Calculated properties

With PBEsol, we obtain for germanium on the gallium site (Ge$_{Ga}$) (site 3 of 4) in CdGa$_{5}$Al$_{5}$O$_{16}$ [Cm] (1 of 5 replaced) a theoretical widest gap near the Fermi level of 1.618 eV and a theoretical gap between filled and empty levels of 0.000 eV.
Calculations on pseudowollastonite-type SrSiO$_{3}$ with DD-RSH-CAM yield a theoretical widest gap near the Fermi level of 8.993 eV and a theoretical gap between filled and empty levels of 8.993 eV.
Calculations on thorium on the cerium site (Th$_{Ce}$) in CsCeCuS$_{3}$ [Cmcm] (1 of 6 replaced) with PBEsol yield a theoretical widest gap near the Fermi level of 0.847 eV and a theoretical gap between filled and empty levels of 0.847 eV.
Calculations on CdCrF$_{6}$ [R$\bar{3}$] with r2SCANh (remark: doubtful) yield a theoretical widest gap near the Fermi level of 2.183 eV.
Calculations on Fe substituting for Zr in ZrSiO4 [I41/amd] (1 in 6) with HSE06 (remark: doubtful) yield a theoretical widest gap near the Fermi level of 3.576 eV and a net spin moment of the cell of 6 μB. In experiments on undoped ZrSiO4 (I41/amd), the band gap is 7.1 eV (estimate from synchrotron-excited luminescence spectra).
Calculations on a neutral vacant phosphorus site (Vac$_{P}$) in SrCaZnPAs [Cmc2$_{1}$] (supercell size: 30 atoms) with r2SCAN+D3(BJ)-ATM yield a theoretical widest gap near the Fermi level of 0.811 eV and a theoretical gap between filled and empty levels of 0.000 eV.
With HSE06, we obtain for a neutral gallium antisite on the indium site (Ga$_{In}$) (site 4 of 4) in In$_{4}$GaAl$_{2}$As$_{7}$ [R3m] (supercell size: 42 atoms) a theoretical widest gap near the Fermi level of 0.726 eV and a theoretical gap between filled and empty levels of 0.726 eV.
With HSE06, we obtain for chlorine on the sulfur site (Cl$_{S}$) (next to 2 Cd and 2 Zn) in Mg$_{2}$CdZn$_{3}$S$_{6}$ [Cm] (1 of 12 replaced) (remark: doubtful: a missing or small moment may come from starting with too little spin, or none) a theoretical widest gap near the Fermi level of 2.787 eV.
With LDA, we obtain for AgIn4AlSe8 [P-42m] a theoretical widest gap near the Fermi level of 0.278 eV and a theoretical gap between filled and empty levels of 0.278 eV.
With GFN1-xTB (tight binding), we obtain for C substituting for P in B4N3P [Amm2] (1 in 8) a theoretical widest gap near the Fermi level of 3.365 eV and a theoretical gap between filled and empty levels of 0.000 eV.
With B3LYP, we obtain for a neutral gallium antisite on the aluminum site (Ga$_{Al}$) in ordered Ga$_{0.75}$Al$_{0.25}$N [Pmm2] (supercell size: 32 atoms) a theoretical widest gap near the Fermi level of 3.932 eV and a theoretical gap between filled and empty levels of 3.932 eV. As measured, Ga0.75Al0.25N (alloy) has an optical gap of 4.2 eV (film, nanostructure, 10 K, approximate absorption edge, waveguide layer in GaN quantum dot heterostructure, photoluminescence excitation).
With HISS, we obtain for iron on the copper site (Fe$_{Cu}$) in triclinic CuWO$_{4}$ (1 of 4 replaced) (remark: not the ground state; doubtful) a theoretical widest gap near the Fermi level of 2.386 eV. Measurements on undoped CuWO4 (P-1) find a band gap of 2.3 eV.
Calculations on stannite-type Cu2ZnGeS4 with HISS yield a theoretical widest gap near the Fermi level of 2.374 eV and a theoretical gap between filled and empty levels of 2.374 eV. Measurements on Cu2ZnGeS4 (I-42m) find a band gap of 2.25 eV (stannite, 300 K, direct).
With HSE06, we obtain for TiMnO$_{4}$ [I$\bar{4}$m2] a theoretical widest gap near the Fermi level of 1.535 eV, a theoretical gap between filled and empty levels of 1.535 eV and a largest spin moment on one atom of 2.956 μB.
Calculations on K substituting for Na in NaVO2F2 [P21] (1 in 4) with PBEsol (remark: doubtful: the cell isn't fully relaxed) yield a theoretical widest gap near the Fermi level of 2.353 eV and a theoretical gap between filled and empty levels of 2.353 eV.
With r2SCAN+D3(BJ)-ATM, we obtain for Ta substituting for Hf in a sheet of HfTiS4 (1 in 6) a theoretical widest gap near the Fermi level of 0.697 eV and a theoretical gap between filled and empty levels of 0.000 eV.
Calculations on a neutral Hg-on-S antisite (next to 2 Hg and 4 Mg) in Mg3HgS4 [Cmmm] (32-atom cell) with HSE06 yield a theoretical widest gap near the Fermi level of 1.107 eV and a theoretical gap between filled and empty levels of 0.185 eV.
Calculations on a neutral vacant hafnium site (Vac$_{Hf}$) in TlHfS$_{2}$F [P2$_{1}$/m] (supercell size: 30 atoms) with r2SCAN yield a theoretical widest gap near the Fermi level of 1.113 eV and a theoretical gap between filled and empty levels of 1.113 eV.
Calculations on ordered In$_{0.5}$Al$_{0.5}$N [R3m] with r2SCAN yield a theoretical widest gap near the Fermi level of 0.923 eV and a theoretical gap between filled and empty levels of 0.923 eV. Experimentally, In0.5Al0.5N (alloy, wurtzite, P63mc) has an optical gap of 2.56 eV (film, sputtered on sapphire, degenerate n-type 10^20-10^21 cm-3, Burstein-Moss shifted).
Calculations on phosphorus on the sulfur site (P$_{S}$) (site 1 of 2) in CrS$_{2}$ [R3m] (1 of 32 replaced) with HSE06+D3(BJ) yield a theoretical widest gap near the Fermi level of 0.696 eV and a theoretical gap between filled and empty levels of 0.000 eV.
Calculations on a neutral native indium interstitial (In$_{i}$) in In$_{2}$GaAlAs$_{4}$ [I$\bar{4}$2m] (supercell size: 40 atoms) with LDA yield a theoretical widest gap near the Fermi level of 0.538 eV and a theoretical gap between filled and empty levels of 0.000 eV.
Calculations on selenium on the tellurium site (Se$_{Te}$) in MnTe [I$\bar{4}$m2] (1 of 16 replaced) with HSEsol yield a theoretical widest gap near the Fermi level of 2.756 eV, a theoretical gap between filled and empty levels of 2.756 eV, a net spin moment of the cell of 0.000 μB and a largest spin moment on one atom of 4.572 μB. Experimentally, undoped MnTe (P63/mmc) has a band gap of 1.3 eV (approximate).
Calculations on hafnium on the magnesium site (Hf$_{Mg}$) in post-perovskite MgGeO$_{3}$ [Cmcm] (1 of 6 replaced) with HSE06 yield a theoretical widest gap near the Fermi level of 2.883 eV and a theoretical gap between filled and empty levels of 2.883 eV. When undoped MgGeO3 (Pbca) is measured, the optical gap is 5.68 eV (polycrystal, 295 K, diffuse reflectance).
With HSE06, we obtain for Al substituting for Si in Mg2SnSiN4 [I-4] (under -1.5% of biaxial strain in the (001) plane, 1 in 4) a theoretical widest gap near the Fermi level of 2.956 eV, a theoretical gap between filled and empty levels of 0.000 eV, a net spin moment of the cell of 1 μB and a largest spin moment on one atom of 0.164 μB.